Computed values

We ran PET-OMat-S (machine-learned potential) on TaN (P63/mmc) and found that its volume per atom is 10.7 Å3/atom. In experiments on TaN (P63/mmc), the volume is 9.89 Å³/atom (diffraction).